Calculated properties

CaScZn4 [Pmmm] by r²SCAN => distance from calcium to the furthest atom in its first coordination sphere 3.338 Å
YScPdCu [F-43m] by HSE06 => theoretical bandgap 0.00 eV
Mg2 Si1 [Fm$\bar{3}$m] by PBEsol (remark: without LO-TO splitting) => ω$_{max}$(Γ) 282 cm⁻¹ [experiment: highest zone-centre phonon = 266.9 cm⁻¹ (300 K, infrared-active TO mode)]
Al1 Cu1 Ni2 [Fm$\bar{3}$m] by MACE-MPA-0 (machine-learned potential) => Hill shear modulus 47.09 GPa, Young's modulus E in the Hill approximation 128.6 GPa, energy difference ΔE with respect to the P4/mmm phase 14.72 meV per atom, Poisson's ratio (Voigt–Reuss–Hill average) 0.366